{"formula": "Cs2PbCl6 (cesium hexachloroplumbate(IV))", "sg": "Fm-3m, cubic", "xc": "G0W0 from HSE06", "least direct gap by G0W0 from HSE06 [eV]": 3.87, "excess of the least direct gap over the band gap by G0W0 from HSE06 [eV]": 0.04}
{"formula": "OsSc2Gd2Cl4", "sg": "Cc, monoclinic", "xc": "r²SCAN", "volume [Å³ per atom]": 24.8}
{"formula": "PbAuBa", "sg": "P63/mmc, hexagonal", "xc": "r²SCAN", "volume [Å³ per atom]": 31.3}
{"formula": "HfTl2Cl2F4", "sg": "I4/mmm, tetragonal", "xc": "r²SCAN+rVV10", "density [g/cm³]": 6.54, "energy above competing phases [meV/atom]": 132, "cohesive energy [eV/atom]": 4.65}
{"formula": "MgS2O7", "sg": "Cmcm", "xc": "r²SCAN", "formation energy [eV per atom]": -1.78}
{"formula": "AlNi2Ce", "sg": "P63/mmc, hexagonal", "xc": "r²SCAN", "volume [Å³ per atom]": 16.7}
{"formula": "LaMgCu2", "sg": "P63/mmc", "xc": "r²SCAN", "volume [Å³ per atom]": 20.9}
{"formula": "Fe2Ra2O5", "sg": "I4/mmm, tetragonal", "xc": "r²SCAN", "magnetic moment [μB per atom]": 0.00}
{"formula": "SrSiAsP", "sg": "I212121, orthorhombic", "xc": "r²SCAN+rVV10", "volume [Å³ per atom]": 23.9}
{"formula": "WTaEuO6", "sg": "P4mm, tetragonal", "xc": "the Hubbard-I limit (on PBEsol, with multiplets scaled to measurement)", "f ion's valence in the Hubbard-I limit": 2}
{"formula": "NaSb3F10", "sg": "R3, rhombohedral", "xc": "the learned potential PET-MAD, at its own relaxed structure and not DFT's", "volume in a learned potential, at its own relaxed structure [Å³ per atom]": 21.61, "formation energy in a learned potential, at its own relaxed structures [eV per atom]": -2.522, "energy above rivals in a learned potential, at its own relaxed structures [meV per atom]": 60, "expt.": "NaSb3F10 (P63): volume 16.14 Å³/atom (diffraction)"}
{"formula": "Rh4Mn3Ge", "sg": "I4/mmm, tetragonal", "xc": "r²SCAN", "largest atomic moment [μB]": 3.89, "magnetisation [T]": 1.42, "size of the spin polarisation at Fermi level [%]": 57, "lead of parallel spins over the best other order [meV per magnetic atom]": 39}
{"formula": "KScSi2O7H2", "sg": "P21, monoclinic", "xc": "r²SCAN+rVV10", "magnetic moment [μB per atom]": 0.00}
{"formula": "Tc2Ni2Ba3O12", "sg": "P-4m2, tetragonal", "xc": "r²SCAN+U", "density [g/cm³]": 6.09}
{"formula": "NaFeO2 (sodium ferrite)", "sg": "I-42d, tetragonal", "xc": "r²SCAN+U", "lead of parallel spins over the best other order [meV per magnetic atom]": -281}
{"formula": "Ga2NiFeZr2", "sg": "Pmn21, orthorhombic", "xc": "PBE", "magnetic moment [μB per atom]": 0.00}
{"formula": "Tl4Cs2Se3", "sg": "P-1, triclinic", "xc": "r²SCAN+rVV10", "computed least direct gap [eV]": 1.30}
{"formula": "AuGd2Ge6", "sg": "C2/m, monoclinic", "xc": "r²SCAN", "formation energy [eV per atom]": -0.49}
{"formula": "Th2Y3P4", "sg": "R-3m, rhombohedral", "xc": "r²SCAN+rVV10", "volume [Å³ per atom]": 25.0}
{"formula": "Be2Zr2Te", "sg": "R-3m, rhombohedral", "xc": "rev-vdW-DF2", "magnetic moment [μB per atom]": 0.00}
{"formula": "Mn3Hg2O8", "sg": "C2/m, monoclinic", "xc": "r²SCAN+U", "formation energy [eV per atom]": -1.42}
{"formula": "otavite (CdCO3)", "sg": "R-3c", "xc": "the Bethe-Salpeter equation (on r²SCAN's bands)", "binding energy of the lowest singlet exciton by the Bethe-Salpeter equation [eV]": 0.975, "height of the first bright exciton above the lowest singlet [meV]": 604, "separation of the lowest singlet from the first that isn't dark [meV]": 113, "total oscillator strength of the first bright exciton [per nm³]": 0.95, "best-polarised oscillator strength of the first bright exciton [per nm³]": 1.4, "height of the lowest singlet exciton above the lowest triplet [meV]": 281.2}
{"formula": "cryolite-type sodium hexafluoronickelate(III)", "xc": "r²SCAN+U", "computed least direct gap [eV]": 1.26}
{"formula": "V2ThSi2C", "sg": "P4/mmm, tetragonal", "xc": "r²SCAN", "density [g/cm³]": 7.36, "energy above competing phases [meV/atom]": -38, "cohesive energy [eV/atom]": 6.08, "states at Fermi level [per eV per atom]": 0.54}
{"formula": "GaMg6LiO8", "sg": "Fm-3m, cubic", "xc": "HSE06", "density [g/cm³]": 3.97, "energy above competing phases [meV/atom]": 11}
{"formula": "Co6Y", "sg": "P42/mnm, tetragonal", "case": "transition: Curie", "xc": "PBE force theorem", "Curie-Weiss temperature by the force theorem [K]": 1390, "magnon bandwidth by the force theorem [meV]": 718, "spin-wave stiffness by the force theorem [meV Å²]": 672}
{"formula": "SnP7", "sg": "R-3, rhombohedral", "case": "gap: HSE06, wavelength: 589, thickness: 500", "xc": "an independent-particle absorption spectrum (r²SCAN, shifted to HSE06's gap)", "computed height of the onset of absorption above the band gap [eV]": 0.03, "spread of the onset of absorption between polarisations [eV]": 0.59, "absorption coefficient at 589 nm [per μm]": 0.00, "limiting solar efficiency of a film 500 nm thick [%]": 15.0, "refractive index at 589 nm": 3.15, "birefringence at 589 nm": 0.252}
{"formula": "EuPbO2Cl", "sg": "Cmcm, orthorhombic", "xc": "r²SCAN+rVV10", "volume [Å³ per atom]": 18.6}
{"formula": "BiSn7Pd4", "sg": "R3m, rhombohedral", "xc": "r²SCAN", "magnetic moment [μB per atom]": 0.00}
{"formula": "IrBa2H5", "sg": "Pmn21, orthorhombic", "xc": "r²SCAN", "formation energy [eV per atom]": -0.67}
{"formula": "elpasolite GaKRb2F6", "xc": "TASK", "computed excess of the least direct gap over the band gap in TASK [eV]": 0.00}
{"formula": "Pd2NiMn3As3", "sg": "Amm2, orthorhombic", "xc": "r²SCAN", "bulk modulus [GPa]": 117}